Calculated properties

Bi2FeO(SeO3)2Cl3 (P21/m, #11) | r²SCAN+U+rVV10 and HSE06 | εs 22.6
double perovskite Ba2MgTeO6, electrons as charge carriers | HSE06 with spin–orbit coupling | Seebeck coefficient at 300 K and a carrier concentration of 1e+18 cm⁻³ -362 μV/K | Seebeck coefficient at 300 K and a carrier concentration of 1e+19 cm⁻³ -176 μV/K | Seebeck coefficient at 300 K and a carrier concentration of 1e+20 cm⁻³ -51 μV/K
SiTeS (P21/c, #14), valence-band holes | r²SCAN with spin–orbit coupling | maximum S²σ/τ at 300 K 13 ×10¹⁰ W/(m K² s) | maximum S²σ/τ at 600 K 19 ×10¹⁰ W/(m K² s) | maximum S²σ/τ at 900 K 22 ×10¹⁰ W/(m K² s)
Ba3Er2Cu2PtO10 (C2/m), at 300 K | r²SCAN | median mean free path of heat carriers 41 nm | v_median of heat-carrying phonons 2.4 km s⁻¹ | median phonon scattering time for heat-carrying modes 13 ps
K3Ca2UO6 (C2/m), at 600 K | r²SCAN+U | phonon frequency at which cumulative κ_lat reaches 50% of the total 62 cm⁻¹ | phonon frequency at which cumulative κ_lat reaches 90% of the total 367 cm⁻¹
kyawthuite (bismuth antimonate) | r²SCAN (remark: without LO-TO splitting) | top zone-centre optical mode 678 cm⁻¹ [expt.: highest zone-centre phonon 783 cm⁻¹ (powder, Raman)]
BeIn2Se4 (I-42m, #121), at 300 K | r²SCAN+rVV10 | grain-interior phonon thermal conductivity parallel to a at 100 nm grain size 3.1 W m-1 K-1 | κL along b in a single 100 nm grain 3.1 W m-1 K-1 | lattice contribution to the thermal conductivity along c within one grain of size 100 nm 3.8 W m-1 K-1
CaZn3(CO3)4 (R32, #155), electrons as charge carriers | HSE06 with spin–orbit coupling | maximum S²σ/τ at 300 K 8.6 ×10¹⁰ W/(m K² s) | maximum S²σ/τ at 600 K 23 ×10¹⁰ W/(m K² s) | maximum S²σ/τ at 900 K 34 ×10¹⁰ W/(m K² s)
Y3ScO6 (Ia-3), holes | r²SCAN with spin–orbit coupling (remark: The holes are so heavy that they may hop rather than move in bands, which the calculation assumes) | Seebeck coefficient at 900 K and a carrier concentration of 1e+18 cm⁻³ 843 μV/K | Seebeck coefficient at 900 K and a carrier concentration of 1e+19 cm⁻³ 645 μV/K | Seebeck coefficient at 900 K and a carrier concentration of 1e+20 cm⁻³ 446 μV/K | Seebeck coefficient at 900 K and a carrier concentration of 1e+21 cm⁻³ 248 μV/K
Ba2ZnSi2O7 (C2/c, #15) | r²SCAN | rms atomic displacement of barium per Cartesian direction at 298 K 0.088 Å | rms atomic displacement of zinc per Cartesian direction at 298 K 0.085 Å | rms atomic displacement of silicon per Cartesian direction at 298 K 0.075 Å | rms atomic displacement of oxygen per Cartesian direction at 298 K 0.097 Å
C14H12CdN8S2 (P-1, #2), valence-band holes | HSE06 with spin–orbit coupling | maximum S²σ/τ at 300 K 7.8 ×10¹⁰ W/(m K² s) | maximum S²σ/τ at 600 K 8.9 ×10¹⁰ W/(m K² s) | maximum S²σ/τ at 900 K 9.0 ×10¹⁰ W/(m K² s)
Pt3Ge (I4/mcm, #140) | r²SCAN (remark: has imaginary modes; without LO-TO splitting) | top zone-centre optical mode 245 cm⁻¹
L12 Ni3Sn (Pm-3m) | PBEsol with spin–orbit coupling | room-temperature resistivity 33.0 μΩ·cm [expt.: Ni3Sn (P63/mmc): resistivity 6.5 μΩ cm (single crystal, 300 K, resistivity with current along c)]
CuBe2GaTe4 (I-42m, #121), at 300 K | r²SCAN+rVV10 | grain-interior phonon thermal conductivity parallel to a at 100 nm grain size 9.4 W m-1 K-1 | κL along b in a single 100 nm grain 9.4 W m-1 K-1 | lattice contribution to the thermal conductivity along c within one grain of size 100 nm 6.5 W m-1 K-1
CdSeO3 (cadmium selenite) (Pnma, #62), at 600 K | r²SCAN | size of cubic forces relative to harmonic forces in per cent for classical thermal motion 22 | % of heat-carrying phonon scattering from 4ph processes 13 | Wigner coherence term as a percentage of total κL 21
BaAl2Sb2O7 (R32) | r²SCAN | mean on-site force constant Φii of Ba 73 N/m | mean on-site force constant Φii of Al 464 N/m | mean on-site force constant Φii of Sb 386 N/m | mean on-site force constant Φii of O 249 N/m